Computed values

Q: What does DFT-PBEsol give for gamma-Si3N4 in Fd-3m (+1.2% biaxial strain in the (001) plane)?
A: The volumetric mass density is 3.949 g/cm3, the mean NN distance is 1.812 Å, the distance from nitrogen to the closest atom in its first coordination shell is 1.787 Å, the maximum first-shell N–neighbour separation r_max is 1.899 Å and the lattice strain perpendicular to the (001) planes is -0.864 %.
Measurements on unstrained Si3N4 (γ, spinel, Fd-3m) find a density of 4.03 g/cm³.

Q: What does DFT-PBEsol give for W₆SrO₁₈ in P6/mmm?
A: The volumetric mass density is 6.779 g/cm3, the mean NN distance is 1.937 Å, the cell length a is 7.408 Å, the c-axis length is 7.621 Å and the avg. NN distance at the Sr site (6 neighbors) is 2.656 Å.

Task: estimate the DFT-PBEsol result for cubic lanthanum chromite (remark: not the ground state).
Answer: volumetric mass density 6.975 g/cm3, mean NN distance 2.082 Å, cell length a 3.846 Å and avg. NN distance at the Cr site (6 neighbors) 1.923 Å
Experiment gives it a = 3.9 Å (diffraction). Experiment gives LaCrO3 (perovskite, Pnma) a density of 6.74 g/cm³.

Q: What does DFT-PBE give for AlFe₂Co₄Ge in P4/nmm?
A: The volumetric mass density is 7.933 g/cm3, the mean NN distance is 2.465 Å, the cell length a is 4.047 Å, the c-axis length is 11.43 Å and the avg. NN distance at the Al site (8 neighbors) is 2.480 Å.

Q: What does DFT-PBE give for Cd₂MgBaO₄ in P4/mmm?
A: The volumetric mass density is 5.849 g/cm3, the mean NN distance is 2.320 Å, the cell length a is 4.348 Å, the c-axis length is 6.764 Å and the avg. NN distance at the Mg site (8 neighbors) is 2.637 Å.

Task: estimate the DFT-PBEsol result for NbTaK₂O₆ in Fm-3m.
Answer: volumetric mass density 5.900 g/cm3, mean NN distance 2.154 Å, cell length a 7.960 Å and avg. NN distance at the K site (3 neighbors) 2.814 Å

Q: What does DFT-PBEsol give for cadmium thiogallate in Fd-3m?
A: The volumetric mass density is 4.517 g/cm3, the cell length a is 10.38 Å and the avg. NN distance at the Ga site (6 neighbors) is 2.467 Å.
In experiments on CdGa2S4 (defect chalcopyrite, I-4), the density is 4.03 g/cm³.

Q: What does DFT-r2SCAN give for NbHf₃O₈ in Pm-3m?
A: The volumetric mass density is 9.922 g/cm3, the mean NN distance is 2.172 Å, the cell length a is 5.021 Å and the avg. NN distance at the Nb site (8 neighbors) is 2.171 Å.